Formula & Symmetry & System & Functional & Result & expt. \\
\hline
FeRh$_{2}$Se$_{4}$ & P$\bar{1}$, No. 2 & Cr$_{\mathrm{Fe}}$, 1 in 4 & GGA-PBEsol & a-axis lattice constant 3.653 Å; b 6.252 Å; unit-cell parameter c 6.371 Å; mean distance between the dopant and its 8 nearest neighbours 2.545 Å; volume change per atom 1.310 % & - \\
B4 MgSe & - & Ir$_{\mathrm{Mg}}$, 6.25% Ir & HSE & a-axis lattice constant 4.219 Å; unit-cell parameter c 6.818 Å; mean distance between the dopant and its 4 nearest neighbours 2.520 Å; volume change per atom -0.404 % & - \\
Ti$_{2}$In$_{5}$ & P4/mbm, No. 127 & - & r²SCAN & a-axis lattice constant 10.03 Å; unit-cell parameter c 2.988 Å & a = 10.004, c = 2.998 Å (single crystal, X-ray diffraction) \\
ordered PuAs$_{0.75}$P$_{0.25}$ & Pm$\bar{3}$m, No. 221 & - & GGA-PBEsol & a-axis lattice constant 5.718 Å & - \\
ordered CdS$_{0.75}$Te$_{0.25}$ & P$\bar{4}$m2, No. 115 & - & r²SCAN & a-axis lattice constant 4.299 Å; unit-cell parameter c 11.96 Å & - \\
SrAuP & P2$_{1}$3, No. 198 & - & HSE & a-axis lattice constant 6.634 Å; ρ$_{calc}$ 7.180 g/cm³; average nearest-neighbor distance ⟨d$_{NN}$⟩ 2.662 Å; shortest nearest-neighbor distance 2.483 Å & - \\
RuRhNiAl$_{3}$ & P4mm, No. 99 & - & r²SCAN & a-axis lattice constant 2.978 Å; unit-cell parameter c 8.646 Å & - \\
Mg$_{2}$MnCl$_{6}$ & - & O$_{\mathrm{Cl}}$ (next to 1 Mg and 2 Mn) in a sheet, 1 in 18 & r²SCAN & a-axis lattice constant 3.596 Å; b 18.72 Å; distance between the outermost atomic planes 3.023 Å; mean distance between the dopant and its 3 nearest neighbours 1.952 Å; relative change in area per atom -3.067 % & - \\
ordered In$_{0.625}$Ga$_{0.375}$As & P3m1, No. 156 & Cd$_{\mathrm{Ga}}$, 1 in 6 & r²SCAN & a-axis lattice constant 8.393 Å; unit-cell parameter c 6.950 Å; mean distance between the dopant and its 4 nearest neighbours 2.618 Å; volume change per atom 1.089 % & - \\
RbGaSbH & P3m1 & Si substituting for Sb, 1 in 9 & r²SCAN & a-axis lattice constant 4.339 Å; unit-cell parameter c 6.379 Å; mean distance between the dopant and its 3 nearest neighbours 2.468 Å; volume change per atom -1.313 % & - \\
CoCu$_{3}$Al$_{6}$ & P3m1, No. 156 & - & r²SCAN & a-axis lattice constant 4.079 Å; unit-cell parameter c 9.839 Å & - \\
L12 Pd$_{3}$Sn & - & Li$_{\mathrm{Pd}}$, 1 in 24 & r²SCAN & a-axis lattice constant 3.998 Å; mean distance between the dopant and its 12 nearest neighbours 2.810 Å; volume change per atom -0.337 % & - \\
MgLi$_{3}$ & Pm$\bar{3}$m, No. 221 & - & GGA-PBEsol & a-axis lattice constant 4.301 Å & - \\
MgSn$_{2}$ & R32, No. 155 & In$_{\mathrm{Mg}}$, 1 in 8 & GGA-PBEsol & a-axis lattice constant 5.684 Å; unit-cell parameter c 15.94 Å; mean distance between the dopant and its 12 nearest neighbours 3.290 Å; volume change per atom 0.777 % & - \\
ordered GaTe$_{0.375}$Se$_{0.625}$ & Cm, No. 8 & - & r2SCAN+D3(BJ) & a-axis lattice constant 16.56 Å; b 3.885 Å; unit-cell parameter c 13.41 Å & - \\
PtTiNb2S8 & P3m1 & Hf substituting for Nb (site 2 of 2), 1 in 8 & r2SCAN+D3(BJ) & a-axis lattice constant 3.440 Å; unit-cell parameter c 22.74 Å; mean distance between the dopant and its 6 nearest neighbours 2.515 Å; volume change per atom 0.713 % & - \\
ordered In$_{0.5}$Ga$_{0.5}$S$_{0.125}$Se$_{0.875}$ & P1, No. 1 & - & r2SCAN+D3(BJ) & a-axis lattice constant 3.866 Å; b 6.713 Å; unit-cell parameter c 16.87 Å & - \\
HfRhCoIn & I$\bar{4}$m2, No. 119 & - & r²SCAN & a-axis lattice constant 4.502 Å; unit-cell parameter c 6.355 Å & - \\
Hf$_{5}$C$_{3}$Sn$_{2}$ & C2/m, No. 12 & Si$_{\mathrm{C}}$ (site 2 of 2), 1 in 9 & r²SCAN & a-axis lattice constant 5.846 Å; b 3.375 Å; unit-cell parameter c 17.21 Å; mean distance between the dopant and its 6 nearest neighbours 2.495 Å; volume change per atom 3.127 % & - \\
AlB2-type TaB$_{2}$ & P6/mmm, No. 191 & tantalum-site vanadium, 1 in 8 & r²SCAN & a-axis lattice constant 3.077 Å; unit-cell parameter c 3.282 Å; mean distance between the dopant and its 12 nearest neighbours 2.393 Å; volume change per atom -1.545 % & - \\
D03 Fe$_{3}$Ga & - & Mg$_{\mathrm{Fe}}$ (next to 8 Fe), 1 in 24 & r²SCAN & a-axis lattice constant 5.825 Å; mean distance between the dopant and its 8 nearest neighbours 2.555 Å; volume change per atom 1.559 % & - \\
MgHfZr$_{6}$ & P4/mmm, No. 123 & Mn$_{\mathrm{Zr}}$ (next to 4 Hf and 8 Zr), 1 in 24 & r²SCAN & a-axis lattice constant 4.489 Å; unit-cell parameter c 8.985 Å; mean distance between the dopant and its 12 nearest neighbours 3.123 Å; volume change per atom -1.132 % & - \\
KInP & P$\bar{1}$, No. 2 & - & HSE & a-axis lattice constant 10.94 Å; b 4.221 Å; unit-cell parameter c 7.728 Å; ρ$_{calc}$ 3.502 g/cm³; average nearest-neighbor distance ⟨d$_{NN}$⟩ 2.841 Å; avg. distance from P to its 3 NNs 2.650 Å & - \\
ThCr2Si2-type SrRh$_{2}$As$_{2}$ & - & Sn$_{\mathrm{As}}$, 1 in 10 & r²SCAN & a-axis lattice constant 4.073 Å; unit-cell parameter c 12.20 Å; mean distance between the dopant and its 4 nearest neighbours 2.615 Å; volume change per atom 1.476 % & - \\